First-principles data

Within PBEsol, monoclinic gallium aluminum sulfide (GaAlS$_{3}$) [C2/m, #12] is found to have a calculated energy band gap of 0.83 eV.
tetragonal lanthanum iron silicide (LaFeSi) [P4/nmm, #129] was studied in PBEsol, where its cell length a equals 4.046 Å, its c-axis lattice parameter equals 7.024 Å, its volumetric mass density equals 6.437 g/cm^3, its mean nearest-neighbor separation equals 2.530 Å and its shortest nearest-neighbor distance equals 2.303 Å. Experiment gives it a = 4.11, c = 7.16 Å (tetragonal layered 111-type, powder X-ray diffraction).